Task: estimate the HSE06@PBE result for the ordered AlP0.5Sb0.5 (010) surface (space group Cm) (4.1 Å thick).
Answer: calculated band gap 2.4 eV

Q: What does DFT-PBEsol give for a Sn-for-Al substitution in ordered In0.5Al0.5P0.5As0.5 (space group Pmm2) (1 out of 8)?
A: The calculated widest gap near the Fermi level is 0.758 eV and the calculated gap between filled and empty levels is 0.000 eV.

Q: What does DFT-PBE give for a neutral Ge vacancy (site 1 of 2) in GeSi2N4 (space group Pm) (28 atoms per supercell) (remark: doubtful: the moment doesn't fit the electron count, so bands are partly filled on this k-mesh)?
A: The calculated widest gap near the Fermi level is 2.995 eV and the calculated gap between filled and empty levels is 0.000 eV.

Task: estimate the revPBE+D3(BJ) result for ordered Si0.75Ge0.25O2 (space group P3m1).
Answer: energy of formation -2.3 eV per atom

Q: What does DFT-r2SCAN give for the NiLaBP (100) surface (space group P4/nmm) (12.1 Å thick)?
A: The work function is 3.3 eV.

Task: estimate the r2SCAN+rVV10 result for Sn2MgGeO4 (space group Pm).
Answer: mean electron mass 0.36 electron masses

Q: What does DFT-r2SCAN give for a B-for-C substitution (site 3 of 3) in Hf6C5 (space group C2/m) (1 out of 15)?
A: The substitution energy is 1.4 eV.

Q: What does DFT (LDA) give for Y2ScInN4 (space group R-3m)?
A: The mean electron mass is 0.39 electron masses.

Q: What does DFT (LDA) give for LiCaCu4 (space group Cmmm) (under +0.5% of biaxial strain in the (100) plane ({11-20} on the underlying hexagonal axes))?
A: The density of states within about 0.4 eV of the Fermi level is 0.378 states/eV per atom.

Task: estimate the DFT-r2SCAN result for ordered Ta0.75Nb0.25C (space group Pm-3m).
Answer: highest zone-centre vibration of the computed cell 605.2 cm⁻¹ and energy of mixing from TaC and NbC in the Fm-3m structure -2.028 meV/atom

Q: What does DFT-HSE06 give for the ScYN2 (110) surface (space group P4/mmm) (7.0 Å thick)?
A: The electron affinity is 2.6 eV.

Task: estimate the PBE+D3(BJ) result for a Sb-for-Te substitution (site 1 of 4) in ordered W0.5Mo0.5Te2 (space group P2_1/m) (dopant: Sb, 12.5%).
Answer: density of states within about 0.4 eV of the Fermi level 0.339 states/eV per atom

Task: estimate the DFT-PBE result for zincblende Sn0.5Ge0.5.
Answer: energy of formation 0.0 eV per atom

Task: estimate the PET-MAD-S 1.6 (machine-learned potential) result for a neutral Nb-on-W antisite (site 2 of 2) in Nb2W2Se5Te3 (space group P3m1) (36-atom cell, from the pure elements) (remark: doubtful: it includes the strain energy of another functional's geometry).
Answer: defect formation energy -1.5 eV

Q: What does DFT-PBE give for MnCoAs2 (space group Pmn2_1)?
A: The volume is 14 Å³ per atom.

Q: What does PBE+U give for a neutral V vacancy in tetragonal zircon BiVO4 (space group I41/amd) (36-atom cell)?
A: The net spin moment of the cell is 1 μB and the largest spin moment on one atom is 0.282 μB.

Task: estimate the DFT-r2SCAN result for a Ta-for-W substitution in hP12-tungsten diboride (space group P6_3/mmc) (dopant: Ta, 6.25%).
Answer: lattice constant a 3.015 Å, lattice constant c 14.01 Å, mean distance from the doped site to its 10 nearest neighbours 2.360 Å and change in volume per atom 0.368 %

Task: estimate the DFT-PBEsol result for an Al-for-C substitution in Ge3C (space group P-4m2) (1 out of 8).
Answer: lattice constant a 3.662 Å, lattice constant c 10.52 Å, mean distance from the doped site to its 4 nearest neighbours 2.378 Å and change in volume per atom 4.556 %

Task: estimate the DFT-PBEsol result for AgAsO2 (space group C2).
Answer: shortest distance between two atoms 1.731 Å

Task: estimate the PET-MAD-S 1.6 (machine-learned potential) result for the ordered In0.5Ga0.25Al0.25N (11-20) surface (space group R3m) (8.3 Å thick).
Answer: surface energy 1.5 J/m²

Q: What does PET-OMat-S (machine-learned potential) give for SiGe3 (space group Imm2)?
A: The volume is 23 Å³ per atom.

Task: estimate the DFT-PBEsol result for YScInN3 (space group I4mm).
Answer: calculated widest gap near the Fermi level 0.560 eV and calculated gap between filled and empty levels 0.560 eV

Q: What does DFT-PBEsol give for Heusler FeCo2Ge (space group Fm-3m)?
A: The lattice constant a is 5.666 Å.
Measurements on FeCo2Ge (Fm-3m) find a = 5.738 Å (298 K).

Task: estimate the DFT-PBE result for ordered Ga0.75Al0.25As0.5Sb0.5 (space group P3m1) (remark: doubtful).
Answer: shear modulus (Hill average) 31.94 GPa, Young's modulus (Hill average) 79.86 GPa, elastic constant C11 99.44 GPa, elastic constant C12 35.28 GPa, elastic constant C13 23.03 GPa and elastic constant C33 117.5 GPa

Q: What does HSE06@PBE give for PbFBr (space group P4/nmm)?
A: The calculated band gap is 3.4 eV.

Q: What does DFT-PBE give for MoWN (space group I4_1md)?
A: The density of states within about 0.2 eV of the Fermi level is 0.619 states/eV per atom.

Q: What does DFT-PBEsol give for a neutral C vacancy (site 2 of 2) in Ti2CN (space group P-3m1) (48 atoms per supercell)?
A: The density of states within about 0.4 eV of the Fermi level is 0.327 states/eV per atom.

Q: What does DFT-PBEsol give for a neutral Li interstitial in LiAgSe (space group P21) (24-atom cell)?
A: The largest shift of a host atom is 1.192 Å.

Task: estimate the DFT-HSE06 result for the tetragonal tungstia (100) surface (space group P4/ncc) (7.9 Å thick).
Answer: calculated smallest direct gap 3.476 eV
In experiments on bulk WO3 (P21/c), the smallest direct gap is 3.5 eV (direct optical gap, photoelectrochemical).

Q: What does DFT (LDA) give for a sheet of PtPdCl4 (remark: doubtful)?
A: The electron affinity is 5.2 eV.

Q: What does DFT-PBEsol give for the (11-20) surface of Rb4PtPdC4 (space group P-3m1) (10.7 Å film)?
A: The surface energy is 0.3 J/m².

Task: estimate the DFT-PBE result for alpha-PbO2-type tin(IV) oxide.
Answer: volume 12 Å³ per atom
Experimentally, SnO2 (P42/mnm) has a volume of 11.92 Å³/atom (diffraction).